Sr2Fe3O3S2 (No. 55) by DFT (PBEsol) → mean density of states in a window of roughly ±0.4 eV centred on EF 0.547 states/eV per atom, spin polarisation in the vicinity of the Fermi level -43.69 %, max. atomic spin moment ms 3.197 μ_B; vs observed: ordered moment 3.6 μB (for Fe, 2 K, neutron powder diffraction)
WMnGaC (No. 187) by TASK → total magnetic moment per atom 0.6 μB per atom
B2PSb (No. 156) by r2SCAN meta-GGA → bulk modulus B 128 GPa
NaTi2PbO6 (No. 15) by MACE-MPA-0 (machine-learned potential) → E_f -2.5 eV atom⁻¹
Sn4CSi3 (No. 38), +0.5% biaxial strain in the (001) plane by r2SCAN meta-GGA → longest C–neighbour distance in the first coordination sphere 2.392 Å, strain along the (001) plane normal -0.449 %
Sc3Ag3VTe8 (No. 166), at 3 GPa by HSE06 hybrid DFT → calculated band gap 0.0 eV
V3Ru2 (P4/mmm), -2% biaxial strain in the (110) plane by DFT (PBEsol) → mean density of states in a window of roughly ±0.2 eV centred on EF 1.053 states/eV per atom, average in-plane normal stress (+ tensile, − compressive) -9.087 GPa
SnPd3Te2Se6 (No. 1) by DFT (PBEsol) → E_f -0.3 eV atom⁻¹
C4H4I2ZnN2 (No. 74), at 1.5 GPa by HSE06+D3(BJ) → electron effective mass m* 1.20 m_0
Zr2Co2Ni (No. 71) by MACE-MPA-0 (machine-learned potential) → bulk modulus B 159 GPa
Cs2MnBr4 (No. 139), on the lattice of Cs2MnCl4 by HSE06 hybrid DFT → C11 60.38 GPa, C12 21.96 GPa, C13 21.88 GPa, C33 64.18 GPa, C44 -2.16 GPa, max. atomic spin moment ms 4.616 μ_B
La5As4Sb (No. 139) by r2SCAN meta-GGA → calculated density 6.002 g/cc, avg. NN distance rNN 3.086 Å, a 4.440 Å, lattice parameter c 31.33 Å, average Sb-site bond length (6 nearest neighbors) 3.176 Å